Calculated properties

When tetragonal BaLaTe2 (P4/mmm) is calculated with PBEsol, the DOS within ~0.2 eV of E_F is 0.462 states/eV per atom, the ⟨v_F⟩ is 5.834 10⁵ m/s, the modulus of rigidity (Hill average) is 23.09 GPa, the polycrystalline Young's modulus (Hill) is 59.26 GPa, the C11 is 74.53 GPa and the C12 is 54.01 GPa. In experiments on FeAl (Pm-3m) at ambient pressure, the ordered moment is 0 μB (for Fe). When orthorhombic FeAl (Imma) (pressure: 4 GPa) is calculated with HSE06 (remark: doubtful: the cells may differ in a second way, such as a distortion that only some of them made, so their differences needn't come from the stated change), the DOS within ~0.2 eV of E_F is 0.272 states/eV per atom, the DOS spin polarization near E_F is -32.78 % and the highest spin magnetic moment among all atomic sites is 2.622 Bohr magnetons. We ran PBEsol on tetragonal AuNi5Sn2 (I4/mmm) (remark: doubtful: the average over energy may be far from the value at the Fermi level itself, and can even change the other way) and found that its DOS within ~0.2 eV of E_F is 0.518 states/eV per atom. When orthorhombic ZrVB4 (Immm) is calculated with PBEsol, the DOS within ~0.2 eV of E_F is 0.363 states/eV per atom, the modulus of rigidity (Hill average) is 232.8 GPa, the polycrystalline Young's modulus (Hill) is 539.2 GPa, the polarization-averaged intraband plasma energy is 5.195 eV, the mean ρ_0 × λ over crystal directions is 10.07 10⁻¹⁶ Ω m² and the ν (Hill average) is 0.158. We ran PBEsol on Zr3MoSi2 (Cmmm) and found that its DOS within ~0.2 eV of E_F is 0.685 states/eV per atom, its modulus of rigidity (Hill average) is 60.09 GPa, its polycrystalline Young's modulus (Hill) is 159.0 GPa, its ν (Hill average) is 0.323, its aggregate compressional wave velocity V_P is 5.847 km/s and its isotropic aggregate V_S is 2.987 km/s. When trigonal GaAlNAs (P3m1) is calculated with LDA (VWN), the DOS within ~0.2 eV of E_F is 0.141 states/eV per atom. When tetragonal V4Au (I4/m) is calculated with PBEsol, the DOS within ~0.2 eV of E_F is 1.099 states/eV per atom, the modulus of rigidity (Hill average) is 70.04 GPa, the polycrystalline Young's modulus (Hill) is 188.2 GPa, the C11 is 290.2 GPa, the C12 is 157.7 GPa and the C13 is 159.1 GPa. When tetragonal TaPd2Pt (P4/mmm) (lattice fixed to that of VPd2Pt) is calculated with MS-B86bl, the DOS within ~0.2 eV of E_F is 1.281 states/eV per atom and the ⟨v_F⟩ is 2.486 10⁵ m/s. When tetragonal PdNi2Al (P4/mmm) (pressure: 2.5 GPa) is calculated with LDA (VWN), the DOS within ~0.2 eV of E_F is 1.014 states/eV per atom, the ⟨v_F⟩ is 2.439 10⁵ m/s, the DOS spin polarization near E_F is -24.52 % and the highest spin magnetic moment among all atomic sites is 0.234 Bohr magnetons. When orthorhombic CaAg4P2 (Cmmm) (+0.8% (001) biaxial strain) is calculated with r2SCAN, the DOS within ~0.2 eV of E_F is 0.246 states/eV per atom, the strain energy is 0.934 meV/atom and the mean biaxial stress (tension positive) is 0.984 GPa. We ran LAK on ZrAlC (P4/nmm) and found that its DOS within ~0.2 eV of E_F is 0.304 states/eV per atom. When trigonal Sn5Si2C (P3m1) (pressure: 2 GPa) is calculated with HSE06, the DOS within ~0.2 eV of E_F is 0.147 states/eV per atom. When rhombohedral Bi2SbS (R-3m) is calculated with PBEsol, the DOS within ~0.2 eV of E_F is 0.504 states/eV per atom and the ⟨v_F⟩ is 9.831 10⁵ m/s. We ran optB86b-vdW on orthorhombic IrCu2Al3 (Cmmm) and found that its DOS within ~0.2 eV of E_F is 0.250 states/eV per atom. We ran PBEsol on cubic Pd4SnBi (F-43m) and found that its DOS within ~0.2 eV of E_F is 1.077 states/eV per atom, its C11 is 129.9 GPa, its C12 is 143.1 GPa and its C44 is 3.85 GPa. When tetragonal Hf4RhZn (P4/mmm) is calculated with SG4, the DOS within ~0.2 eV of E_F is 0.631 states/eV per atom. When AgPt2Zn2Ga2 (R-3m) is calculated with HSE12s, the DOS within ~0.2 eV of E_F is 0.242 states/eV per atom. We ran HSE06 on tetragonal CaAg4Zn2 (I4/mmm) and found that its DOS within ~0.2 eV of E_F is 0.268 states/eV per atom. When HfMoGa (Imma) is calculated with WC, the DOS within ~0.2 eV of E_F is 0.708 states/eV per atom. We ran PBEsol+SOC on orthorhombic Hf2TiN (Immm) and found that its DOS within ~0.2 eV of E_F is 0.612 states/eV per atom. When hexagonal TiNiIn (P63/mmc) (lattice fixed to that of TiPtIn) is calculated with HSE06, the DOS within ~0.2 eV of E_F is 0.540 states/eV per atom, the DOS spin polarization near E_F is -0.25 % and the highest spin magnetic moment among all atomic sites is 0.043 Bohr magnetons. When L12 PtNi3 (Pm-3m) (+0.5% (001) biaxial strain) is calculated with PBEsol, the DOS within ~0.2 eV of E_F is 1.610 states/eV per atom, the ⟨v_F⟩ is 2.577 10⁵ m/s, the DOS spin polarization near E_F is -62.90 %, the highest spin magnetic moment among all atomic sites is 0.719 Bohr magnetons, the strain energy is 0.542 meV/atom and the mean biaxial stress (tension positive) is 1.448 GPa. We ran HSE06 on cubic MgZrIrCo (F-43m) (under biaxial strain of +3% in the (110) plane, other dimensions fixed) and found that its DOS within ~0.2 eV of E_F is 0.100 states/eV per atom, its strain energy is 32.64 meV/atom and its mean biaxial stress (tension positive) is 10.59 GPa. When orthorhombic SrPd2Al (Pmmn) is calculated with WC, the DOS within ~0.2 eV of E_F is 0.370 states/eV per atom.